vdW-DF-C09 gives CrAu4 (space group No. 12) (+3% equibiaxial strain in (001)) a net magnetic moment μ of 0.00 μB per atom.
DD-RSH-CAM gives CdI2-type vanadium diiodide (space group No. 164) (+3% uniaxial deformation along [1-100]) a net magnetic moment μ of 1.00 μB per atom.
vdW-DF-cx predicts that YMn2Ga2C (space group P4/mmm) has a net magnetic moment μ of 0.27 μB per atom.
GGA-PBEsol predicts that MnAuGa (space group P63/mmc) has a net magnetic moment μ of 1.16 μB per atom.
r²SCAN predicts that MnAl (space group P4/mmm) (at 15 GPa) (remark: doubtful: the cell isn't fully relaxed) has a net magnetic moment μ of 1.21 μB per atom.
TPSS predicts that Sc2NbVO7 (space group No. 8) has a net magnetic moment μ of 0.18 μB per atom.
HSE gives FeAu3 (space group No. 139) a net magnetic moment μ of 0.89 μB per atom. Experimentally, FeAu3 (alloy, Fm-3m) has a saturation moment per atom of 0.725 μB.
HSE predicts that CoPtNi (space group Imm2) has a net magnetic moment μ of 1.12 μB per atom.